Formula & Space group & Case & Theory & Remark & Result & measured \\
\hline
Nb6PtAu & Pm-3, No. 200 & - & HSE06 hybrid DFT & doubtful: it includes the strain energy of another functional's geometry & enthalpy of formation -0.3 eV atom⁻¹ & - \\
Pb3SnO6 & R-3, No. 148 & uniaxial ε_[11-20] = +2%, ε⊥ = 0 & DFT (PBEsol) & - & E_strained − E_unstrained 3.313 meV/atom; uniaxial stress (tension positive) 3.617 GPa & - \\
Y3RuZn2 & P4/mmm, No. 123 & - & BEEF-vdW & - & incompressibility 72 GPa & - \\
HfRuTe & F-43m, No. 216 & - & WC & - & Poisson's ratio (Voigt–Reuss–Hill average) 0.323; longitudinal acoustic velocity (polycrystalline average) 4.603 km/s; isotropic aggregate VS 2.353 km/s; θD from the mean sound velocity 286.9 K & - \\
Ga4BP5 & I-4m2, No. 119 & - & DFT (PBEsol) & - & directional harmonic mean hole mass ⟨1/mh*⟩⁻¹ 0.228 m_0; Hill-averaged shear modulus GH 60.55 GPa; Young's modulus (Voigt–Reuss–Hill average) 150.1 GPa; single-crystal elastic constant C11 181.8 GPa; single-crystal elastic constant C12 36.00 GPa & - \\
YPt3Ge & P4mm & - & HSE06 hybrid DFT & - & single-crystal elastic constant C33 211.2 GPa; single-crystal elastic constant C44 42.59 GPa; Poisson's ratio (Voigt–Reuss–Hill average) 0.315; longitudinal acoustic velocity (polycrystalline average) 3.993 km/s; isotropic aggregate VS 2.077 km/s; θD from the mean sound velocity 261.4 K & - \\
Ga2AlB2N5 & Imm2, No. 44 & - & r2SCAN+rVV10 & without LO-TO splitting & top zone-centre optical mode 1011 cm⁻¹ & - \\
ScHfSnN & P63mc, No. 186 & - & MACE-MPA-0 (machine-learned potential) & - & average volume per atom 17 Å3/atom & - \\
BeAgAuSiS4 & I-4, No. 82 & - & DFT (PBEsol) & - & max. Γ phonon freq. (computed cell) 521.8 cm⁻¹ & - \\
SrLiAs & P-6m2, No. 187 & - & r2SCAN+SOC & - & calculated band gap 0.9 eV & - \\
AlIn3N2PAs & P1, No. 1 & -1% [001] uniaxial strain & PET-MAD-S 1.6 (machine-learned potential) & - & average volume per atom 19 Å3/atom & - \\
RbLiSe & P4/nmm, No. 129 & - & SCAN & - & average volume per atom 26 Å3/atom & - \\
Cs2RbI3 & P-3m1, No. 164 & - & DFT (PBEsol) & - & θD from the mean sound velocity 98.19 K & - \\
NaLaSe2 & R-3m & - & r2SCAN meta-GGA & - & average volume per atom 29 Å3/atom & - \\
Ti2MoAl & P4/mmm, No. 123 & - & r2SCAN meta-GGA & without LO-TO splitting & top zone-centre optical mode 320 cm⁻¹ & - \\
Sc4Te7Se & Cm & - & HSE06 hybrid DFT & - & calculated band gap 0.0 eV & - \\
V5Ga & Cmmm, No. 65 & - & MS-B86bl & - & average volume per atom 14 Å3/atom & - \\
TaPd5 & Cmmm, No. 65 & +2.4% isotropic strain within the (010) plane & HSE06 hybrid DFT & - & average volume per atom 15 Å3/atom & - \\
Mg2Zn3Te5 & I-4m2 & - & r2SCAN meta-GGA & - & enthalpy of formation -0.7 eV atom⁻¹ & - \\
ordered LiZnAs0.5P0.5 & Cm, No. 8 & -1.2% [100] uniaxial strain & DFT (PBEsol) & without LO-TO splitting & top zone-centre optical mode 339 cm⁻¹ & - \\
Pt7Ni & Fm-3m & +2% biaxial strain in the (001) plane & DFT (PBEsol) & - & lowest optical phonon frequency at Γ (imaginary shown as negative) 74.98 cm⁻¹ & - \\
layered perovskite Sr2TiO4 & - & strained +4.5% in shear between [100] and [001] & DFT (PBEsol) & without LO-TO splitting & top zone-centre optical mode 558 cm⁻¹ & unstrained Sr2TiO4 (I4/mmm): highest zone-centre phonon = 578 cm⁻¹ (powder, Raman) \\
SrCa2Se3 & P-3m1, No. 164 & - & PBEsol on HSE06 bands with spin–orbit coupling & - & mean mobility of electrons over crystal directions at room temperature 60.37 cm² V⁻¹ s⁻¹; basal-plane electron mobility at room temperature 60.23 cm² V⁻¹ s⁻¹; 300 K electron mobility along the crystallographic c-axis 60.66 cm² V⁻¹ s⁻¹; orientation-averaged mobility of holes at room temperature 34.33 cm² V⁻¹ s⁻¹; hole drift mobility μp (⊥ c, T = 300 K) 32.98 cm² V⁻¹ s⁻¹; c-axis μp at room temperature 37.02 cm² V⁻¹ s⁻¹ & - \\
Cs4Au2HCl & P2/m, No. 10 & - & r2SCAN meta-GGA & doubtful & conduction-band effective mass 0.58 m_0 & - \\